First-principles data

Formula & Symmetry & Theory & Remark & Highest zone-center phonon [cm⁻¹] & experiment \\
\hline
FeMn$_{4}$Ti$_{5}$ & No. 123 & PET-OMat-S (machine-learned potential) & without LO-TO splitting & 323 & - \\
BiCaBaBr & No. 166 & PET-MAD-S 1.6 (machine-learned potential) & without LO-TO splitting & 178 & - \\
Hf2FeCu & P4/mmm & r²SCAN & without LO-TO splitting & 198 & - \\
Pd$_{3}$K$_{2}$Se$_{4}$ & No. 69 & PBEsol & without LO-TO splitting & 258 & - \\
GaAu$_{2}$Zr & No. 225 & GAM & without LO-TO splitting & 162 & - \\
Rh$_{2}$HfY$_{2}$ & No. 127 & PBEsol & without LO-TO splitting & 189 & - \\
AlInSe$_{3}$ & No. 160 & LDA & without LO-TO splitting & 422 & - \\
PoBiBr & No. 156 & PET-MAD-S 1.6+D3(BJ) (machine-learned potential) & without LO-TO splitting & 142 & - \\
PtSnSe & Pca21 & PET-OMat-S (machine-learned potential) & without LO-TO splitting & 195 & - \\
Al$_{2}$Cu$_{4}$Sr$_{3}$ & No. 12 & PET-OMat-S (machine-learned potential) & without LO-TO splitting & 287 & - \\
ordered In$_{0.8}$Ga$_{0.2}$As & No. 82 & PET-MAD-S 1.6 (machine-learned potential) & without LO-TO splitting & 233 & In0.8Ga0.2As (alloy, F-43m): highest zone-centre phonon 250 cm⁻¹ (far-infrared reflectivity) \\
AgRhTe$_{4}$ & No. 10 & PBEsol & without LO-TO splitting & 207 & - \\